First-principles data

* TlAgTe2 (I-4m2): MS2 formation energy per atom -0.01 eV atom⁻¹ [expt.: formation enthalpy -62.1 kJ/mol (298 K, EMF)]
* defect chalcopyrite HgIn2Te4: r²SCAN0 mean atomic volume 35.7 Å³ per atom [expt.: volume 33.81 Å³/atom (diffraction)]
* Ruddlesden–Popper Sr3Ti2O7: DFT-r2SCAN lattice constant a 3.902 Å, cell length c 20.343 Å [expt.: a = 3.9, c = 20.4 Å (Ruddlesden-Popper)]
* Ga4SnSe7 (Pc): DFT-PBE formation energy per atom -0.58 eV atom⁻¹
* paraelectric SbSI: vdW-DF-cx bulk modulus K 23 GPa
* Lu5Sn3 (P6_3/mcm): HSE06+D3 lattice constant a 8.627 Å, cell length c 6.261 Å
* B6P (R-3m): B3LYP lattice constant a 5.990 Å, cell length c 11.862 Å [expt.: a = 5.992, c = 11.861 Å (rhombohedral, ceramic, hexagonal setting, powder X-ray diffraction)]
* beta-Ge3N4 (P6_3/m): RPBE calculated minimum direct band gap 1.66 eV
* cubic CsSnCl3 (Pm-3m): DFT-r2SCAN mean atomic volume 34.5 Å³ per atom [expt.: volume 33.35 Å³/atom (diffraction)]
* Li2MoO3(TeO3) (P2_1/c), r2SCAN-optimized structure: DD-RSH-CAM with spin-orbit coupling calculated minimum direct band gap 5.50 eV
* ZnSe: DFT-PBEsol zone-center TO phonon frequency 209 cm^-1 [expt.: zone-centre TO phonon 6.12 THz (zincblende)]
* Zn3P2S8 (P-4n2): rev-vdW-DF2 formation energy per atom -0.49 eV atom⁻¹
* α-Zn3P2 (P4_2/nmc), r2SCAN-optimized structure: evGW0 calculated electronic band gap 1.29 eV [expt.: band gap 1.5 eV (tetragonal, direct)]
* Tl3AsSe3 (R3m): r²SCAN+D3 mean atomic volume 29.0 Å³ per atom [expt.: volume 28.50 Å³/atom (diffraction)]
* MgFe2O4 (Imma): revPBE aggregate shear modulus 69.7 GPa, polycrystalline Young's modulus E 181 GPa, effective isotropic Poisson ratio 0.298 [expt.: MgFe2O4 (alloy, Fd-3m): shear modulus 80.1 GPa (ultrasonics at 300 MPa)]
* zircon-type GdVO4: DFT (LDA) lattice constant a 7.110 Å, cell length c 6.236 Å [expt.: a = 7.18, c = 6.3 Å (ZrSiO4 type)]
* CsYTe3O8 (R-3), r2SCAN-optimized structure: r²SCANh calculated electronic band gap 4.56 eV
* inverse spinel NiFe2O4 (Imma): BEEF-vdW aggregate shear modulus 62.0 GPa, polycrystalline Young's modulus E 165 GPa, effective isotropic Poisson ratio 0.333 [expt.: NiFe2O4 (Fd-3m): Young's modulus 180 GPa, Poisson's ratio 0.327 (polycrystal, 298 K); NiFe2O4 (trevorite, Fd-3m): shear modulus 71.3 GPa (ultrasonic)]
* YbP (Fm-3m): B3LYP mean atomic volume 22.5 Å³ per atom [expt.: volume 21.39 Å³/atom (diffraction)]
* hardystonite (Ca2ZnSi2O7): r²SCAN+rVV10 calculated minimum direct band gap 4.94 eV
* Bi6Cu3S10I (Pnma): DFT (LDA) lattice constant a 17.076 Å, unit-cell edge length b 3.926 Å, cell length c 26.811 Å [expt.: a = 17.476, b = 4.008, c = 27.391 Å (296 K, diffraction, on the paper's own axes)]
* strontianite (SrCO3) (Pnma): r²SCAN0 calculated electronic band gap 7.68 eV
* hexagonal TbInO3 (P6_3cm): MS2 mean atomic volume 14.0 Å³ per atom [expt.: volume 14.14 Å³/atom (273 K, diffraction)]
* AgNbO3 (Pbcm): BEEF-vdW calculated electronic band gap 2.19 eV [expt.: band gap 2.8 eV (polycrystal, UV-vis absorption)]